Within HSE06, 2H-NbLiS<sub>2</sub> is found to have a computed widest band gap in the vicinity of the Fermi level of 1.198 eV and a computed energy separation between the highest filled and lowest empty states of 1.198 eV.
HfZrS4 (space group P-3m1) was studied in PBE, where its computed widest band gap in the vicinity of the Fermi level equals 0.706 eV and its computed energy separation between the highest filled and lowest empty states equals 0.706 eV.
HfSnO<sub>4</sub> (space group Cmmm) was studied in SCAN, where its computed widest band gap in the vicinity of the Fermi level equals 2.953 eV and its computed energy separation between the highest filled and lowest empty states equals 2.953 eV.
Within PBE, the neutral F self-interstitial in ReO3-type AlF<sub>3</sub> (supercell of 32 atoms) is found to have a computed widest band gap in the vicinity of the Fermi level of 6.889 eV and a computed energy separation between the highest filled and lowest empty states of 0.000 eV. In the lab, undoped AlF3 (R-3c) shows a band gap of 11.0 eV (approximate value).
Substitutional N on the O site in Cu<sub>2</sub>O (space group Pn-3m) (1 of 8 replaced) was studied in PBEsol+D3(BJ) (remark: doubtful), where its computed widest band gap in the vicinity of the Fermi level equals 0.584 eV. Experimentally, undoped Cu2O (cubic, Pn-3m) has a band gap of 2.17 eV (298 K).
A neutral vacancy on the Cd sublattice in cubic CdRbF<sub>3</sub> (space group Pm-3m) (supercell of 40 atoms) was studied in r²SCAN, where its computed widest band gap in the vicinity of the Fermi level equals 4.130 eV and its computed energy separation between the highest filled and lowest empty states equals 0.000 eV.
Within PBEsol+D3(BJ), BPS4 (space group I222) (under +2.4% of biaxial strain in the (001) plane) is found to have a computed widest band gap in the vicinity of the Fermi level of 1.770 eV and a computed energy separation between the highest filled and lowest empty states of 1.770 eV. In the lab, unstrained BPS4 (alloy, Ibam) shows a band gap of 3.3 eV (UV-vis-NIR spectroscopy).
Within PBE, HfZrNi2Sn2 (space group R3m) is found to have a computed widest band gap in the vicinity of the Fermi level of 0.464 eV and a computed energy separation between the highest filled and lowest empty states of 0.464 eV.
Within r2SCAN+D3(BJ)-ATM, a neutral Si vacancy in β-Y2Si2O7 (space group C2/m) (33-atom cell) is found to have a computed widest band gap in the vicinity of the Fermi level of 3.339 eV and a computed energy separation between the highest filled and lowest empty states of 1.288 eV.
Within SCAN, CuZn2InSe4 (space group I-42m) is found to have a computed widest band gap in the vicinity of the Fermi level of 0.672 eV and a computed energy separation between the highest filled and lowest empty states of 0.672 eV.
Within PBEsol, P substituting for O in geikielite (MgTiO3) (space group R-3) (8.33% P) (remark: doubtful) is found to have a computed widest band gap in the vicinity of the Fermi level of 0.985 eV. Experimentally, undoped MgTiO3 (geikielite, R-3) has a band gap of 3.7 eV.
Within r²SCAN, substitutional N on the S site (next to 1 Hg and 3 Mg) in ordered Mg<sub>0.5</sub>Hg<sub>0.5</sub>S (space group R3m) (biaxially strained by +1.5% in the (0001) plane ({111} in cubic notation), 12.5% replaced by nitrogen) is found to have a computed widest band gap in the vicinity of the Fermi level of 1.089 eV and a computed energy separation between the highest filled and lowest empty states of 0.000 eV.
ordered WS<sub>1.25</sub>Se<sub>0.75</sub> (space group P3m1) was studied in rev-vdW-DF2, where its computed widest band gap in the vicinity of the Fermi level equals 0.446 eV and its computed energy separation between the highest filled and lowest empty states equals 0.446 eV.
Within rev-vdW-DF2, a neutral H interstitial in 2H-MoSe<sub>2</sub> (space group P6<sub>3</sub>/mmc) (supercell of 24 atoms) is found to have a computed widest band gap in the vicinity of the Fermi level of 0.586 eV and a computed energy separation between the highest filled and lowest empty states of 0.000 eV. In the lab, undoped MoSe2 (P63/mmc) shows a band gap of 1.06 eV (single crystal, indirect, photocurrent spectroscopy).
ordered InSe<sub>0.5</sub>S<sub>0.5</sub> (space group P3m1) was studied in HSE06@PBE, where its computed widest band gap in the vicinity of the Fermi level equals 1.161 eV and its computed energy separation between the highest filled and lowest empty states equals 1.161 eV.
A neutral vacancy on the Se sublattice (site 1 of 3) in ordered Bi<sub>2</sub>Se<sub>1.5</sub>Te<sub>1.5</sub> (space group Cm) (supercell of 30 atoms) was studied in HSEsol, where its computed widest band gap in the vicinity of the Fermi level equals 0.235 eV and its computed energy separation between the highest filled and lowest empty states equals 0.235 eV.
Within HSE06@PBE, Hf3ZrO8 (space group P-42m) is found to have a computed widest band gap in the vicinity of the Fermi level of 6.379 eV and a computed energy separation between the highest filled and lowest empty states of 6.379 eV.
GeHf3O8 (space group C2) was studied in PBEsol, where its computed widest band gap in the vicinity of the Fermi level equals 4.486 eV and its computed energy separation between the highest filled and lowest empty states equals 4.486 eV.
Within HSE06@PBE, zinc-blende CdS (space group F-43m) is found to have a computed widest band gap in the vicinity of the Fermi level of 2.018 eV and a computed energy separation between the highest filled and lowest empty states of 2.018 eV. In experiments on it, the band gap is 2.42 eV (sphalerite, 298 K).
Within PBEsol, the neutral Mg self-interstitial in Zn<sub>2</sub>Mg<sub>2</sub>S<sub>3</sub>Se (space group P3m1) (supercell of 32 atoms) is found to have a computed widest band gap in the vicinity of the Fermi level of 0.625 eV and a computed energy separation between the highest filled and lowest empty states of 0.625 eV.
Within HSE06, Ga<sub>2</sub>InN<sub>3</sub> (space group P6<sub>3</sub>mc) is found to have a computed widest band gap in the vicinity of the Fermi level of 1.741 eV and a computed energy separation between the highest filled and lowest empty states of 1.741 eV.
Within PBEsol+D3, substitutional O on the N site (site 2 of 2) in ordered In<sub>0.5</sub>Al<sub>0.5</sub>N (space group Pna2<sub>1</sub>) (with 6.25% oxygen) is found to have a computed widest band gap in the vicinity of the Fermi level of 1.499 eV and a computed energy separation between the highest filled and lowest empty states of 0.000 eV. As measured, In0.5Al0.5N (alloy, wurtzite, P63mc) has an optical gap of 2.56 eV (film, sputtered on sapphire, degenerate n-type 10^20-10^21 cm-3, Burstein-Moss shifted).
Substitutional S on the Br site in NaLiClBr (space group R3m) ((0001)-oriented, in-plane biaxial strain of -1.5%, 1 of 7 sites doped) was studied in HSE06, where its computed widest band gap in the vicinity of the Fermi level equals 4.532 eV, its computed energy separation between the highest filled and lowest empty states equals 0.000 eV, its total magnetization of the cell equals 1 μ_B and its max. atomic spin moment m<sub>s</sub> equals 0.567 μ_B.
Within HSE06@PBE, SnZrBa<sub>2</sub>O<sub>6</sub> (space group P4/mmm) is found to have a computed widest band gap in the vicinity of the Fermi level of 3.978 eV and a computed energy separation between the highest filled and lowest empty states of 3.978 eV. In experiments on BaZr0.5Sn0.5O3 (alloy, Pm-3m), the band gap is 4.2 eV (UV-vis diffuse reflectance at room temperature).